DFT results

1. La2RuZn3 in R-3m: SevenNet-0 (machine-learned potential) (remark: doubtful: it relaxed to a cell whose proportions differ from the given one's by over 8%) formation energy -0.31 eV per atom
2. CHfSnZr in P-3m1: vdW-DF-cx formation energy -0.90 eV per atom
3. IrNiPtTi in Pmmm: RPA@PBEsol (remark: doubtful: it includes the strain energy of another functional's geometry) formation energy -0.72 eV per atom
4. AlCNW in P3m1: PET-OMat-S (machine-learned potential) formation energy -0.26 eV per atom
5. AuBiCa2 in Fm-3m: r2SCAN formation energy -0.93 eV per atom
6. kiddcreekite Cu6S8SnW: vdW-DF3-opt1 formation energy -0.48 eV per atom
7. Pb2SSe2Sn in P-3m1: r2SCAN formation energy -0.59 eV per atom
8. CoO3Sr2 in Immm: PBEsol formation energy -2.21 eV per atom
9. AgCu2Ga in P4/mmm: r2SCAN formation energy 0.01 eV per atom
10. AlCd2LiO4 in I-42m: AM05 (remark: doubtful: it includes the strain energy of another functional's geometry) formation energy -1.78 eV per atom
11. Al2BiO6Sc in R3: PBEsol formation energy -2.75 eV per atom
12. Pb6CdSe7 in I4/mmm: PBEsol formation energy -0.52 eV per atom
13. Ba4CP in P2/m: LDA (remark: doubtful: it includes the strain energy of another functional's geometry) formation energy -0.09 eV per atom
14. AuAlS2 in R-3m: RPA@r²SCAN formation energy -0.97 eV per atom
15. NaIrSe2 in R-3m: HSE06 formation energy -0.78 eV per atom
16. As3Ga3NSb in Pm: WC (remark: doubtful: it includes the strain energy of another functional's geometry) formation energy 0.00 eV per atom
17. Ge6IrPtSr2 in Amm2: r2SCAN formation energy -0.62 eV per atom
18. Br6SnZr in R-3: PBEsol formation energy -1.31 eV per atom
19. CFeMgNi2 in P4/mmm: LDA (remark: doubtful: it includes the strain energy of another functional's geometry) formation energy -0.17 eV per atom
20. LaPPt3 in P4mm: HSE06 formation energy -1.20 eV per atom
21. CaCdHP in P6_3mc: SevenNet-0 (machine-learned potential) formation energy -0.59 eV per atom
22. NbAs2 in P6422: r2SCAN formation energy -0.26 eV per atom
23. CTi3 in R-3c: HSE06 formation energy -0.54 eV per atom
24. Ir2LaTi2 in I4/mmm: TM formation energy -0.67 eV per atom
25. K2CaMg2Te4 in C2/m: PBEsol formation energy -1.12 eV per atom
26. AuTi3 in I4/mmm: PET-MAD-S 1.6 (machine-learned potential) formation energy -0.28 eV per atom
27. Tl2PtBr4Cl2 in I4/mmm: PBEsol formation energy -0.75 eV per atom
28. AsAuN2Ti4 in P-6m2: PBEsol formation energy -1.33 eV per atom
29. Zn2PdNi in P4/mmm: PET-OMat-S (machine-learned potential) formation energy -0.38 eV per atom
30. Na3SSe3Ta in R3m: r2SCAN formation energy -1.18 eV per atom
31. AgTeTl in P-6m2: r²SCAN+SOC (remark: doubtful: it includes the strain energy of another functional's geometry) formation energy -0.19 eV per atom; vs lab value: AgTeTl (Pnma): formation enthalpy = -0.217 eV/atom (298 K, EMF)
32. LaTaO4 in P4/nbm: LAK (remark: doubtful: it includes the strain energy of another functional's geometry) formation energy -3.63 eV per atom